[HSE06] V6IrGe in Pm-3, no. 200, Al_{Ge} center, substituted fraction x = 1/4: density of states within about 0.4 eV of the Fermi level = 0.648 states/eV per atom
[HSE06] Co6NiCu3 in P3m1, no. 156: density of states within about 0.4 eV of the Fermi level = 0.332 states/eV per atom, spin polarisation near the Fermi level = -30.59 %, largest spin moment on one atom = 2.148 μB
[r2SCAN+rVV10] Hf6CN5 in P2/m, neutral N vacancy (site 1 of 3), 24-atom cell: density of states within about 0.4 eV of the Fermi level = 0.285 states/eV per atom
[AM05] Lu2Pt10AsP in I4/mmm: density of states within about 0.4 eV of the Fermi level = 0.252 states/eV per atom
[PBEsol] ZrMnGe2 in P4/nmm: density of states within about 0.4 eV of the Fermi level = 0.495 states/eV per atom, spin polarisation near the Fermi level = 10.94 %, largest spin moment on one atom = 2.070 μB
[OFR2] ordered HfSe1.25Te0.75 in P3m1, no. 156, P_{Se} center (site 3 of 5), substituted fraction x = 1/15 (remark: doubtful: the average over energy may be far from the value at the Fermi level itself, and can even change the other way): density of states within about 0.4 eV of the Fermi level = 0.173 states/eV per atom
[r2SCAN+rVV10] Mn3PtN in P-4m2, no. 115, neutral Pt_{Mn} center (site 2 of 2), 40 atoms/cell: density of states within about 0.4 eV of the Fermi level = 0.397 states/eV per atom, spin polarisation near the Fermi level = -1.42 %, net spin moment of the cell = 4.353 μB, largest spin moment on one atom = 3.442 μB
[PBEsol] La2Rh3Au in R-3m, no. 166, Ag_{Rh} center, substituted fraction x = 1/12: density of states within about 0.4 eV of the Fermi level = 0.655 states/eV per atom
[PBEsol] Y2Pd3ZnSi4 in P-4m2, no. 115, Co_{Pd} center (4-fold site), substituted fraction x = 1/12: density of states within about 0.4 eV of the Fermi level = 0.361 states/eV per atom
[MS-B86bl] Mn2AlB2 MAB phase in Cmmm: density of states within about 0.4 eV of the Fermi level = 0.433 states/eV per atom, spin polarisation near the Fermi level = 0.47 %, largest spin moment on one atom = 0.234 μB; vs expt.: ordered moment = 0.71 μB (for Mn, 1.6 K, neutron powder diffraction)
[HSE06] CuSbSnS4 in Imma, no. 74, neutral S_{i} center, 28 atoms/cell: density of states within about 0.4 eV of the Fermi level = 0.052 states/eV per atom
[r2SCAN] Mn2Fe9Co5 in P4/mmm, no. 123: density of states within about 0.4 eV of the Fermi level = 0.508 states/eV per atom, spin polarisation near the Fermi level = -38.02 %, largest spin moment on one atom = 3.232 μB
[rev-vdW-DF2] Ba3Nb2S7 in I4/mmm, no. 139: density of states within about 0.4 eV of the Fermi level = 0.271 states/eV per atom
[r2SCAN+D4] Mg6CuGaO8 in P4/mmm, no. 123: density of states within about 0.4 eV of the Fermi level = 0.044 states/eV per atom
[r2SCAN] Ca2Cu4Ga3Si in P-4m2, no. 115, Au_{Cu} center (site 1 of 3), 12.5% Au substitution: density of states within about 0.4 eV of the Fermi level = 0.379 states/eV per atom
[PBEsol] MnN in I4/mmm, no. 139: density of states within about 0.4 eV of the Fermi level = 0.543 states/eV per atom, largest spin moment on one atom = 2.770 μB; vs expt.: MnN (θ, tetragonally distorted rocksalt, I4/mmm): ordered moment = 3.3 μB (for Mn, 298 K, neutron powder diffraction)
[r2SCAN] ordered Ba0.5Sr0.5AuAs in I-4m2, no. 119: density of states within about 0.4 eV of the Fermi level = 0.181 states/eV per atom
[rVV10] 1T-NbS2 in P-3m1, no. 164, N_{S} center, substituted fraction x = 1/18: density of states within about 0.4 eV of the Fermi level = 0.486 states/eV per atom
[r2SCAN] TaMoSe3Te in Pmm2, no. 25, neutral V_{Mo} center (next to 4 Se and 2 Te), 24 atoms/cell (remark: doubtful: the cells may differ in a second way, such as a distortion that only some of them made, so their differences needn't come from the stated change): density of states within about 0.4 eV of the Fermi level = 0.391 states/eV per atom
[HISS] Fe2CoPtNi8 in P2/m, no. 10, Mo_{Fe} center, substituted fraction x = 1/4: density of states within about 0.4 eV of the Fermi level = 0.270 states/eV per atom, spin polarisation near the Fermi level = -6.67 %, net spin moment of the cell = 29.39 μB, largest spin moment on one atom = 3.439 μB
[r2SCAN-L] TiNbWAl in F-43m, no. 216, neutral W_{Nb} center, 32 atoms/cell: density of states within about 0.4 eV of the Fermi level = 0.756 states/eV per atom
[mBEEF] alpha-SnO in P4/nmm, no. 129: density of states within about 0.4 eV of the Fermi level = 0.043 states/eV per atom
[MS2] Sc3Sn4Si in P-6: density of states within about 0.4 eV of the Fermi level = 0.587 states/eV per atom
[r2SCAN+rVV10] LaNiO3 in Imma, no. 74, neutral V_{La} center, 40 atoms/cell: density of states within about 0.4 eV of the Fermi level = 0.229 states/eV per atom, spin polarisation near the Fermi level = 40.36 %, net spin moment of the cell = 5.001 μB, largest spin moment on one atom = 0.827 μB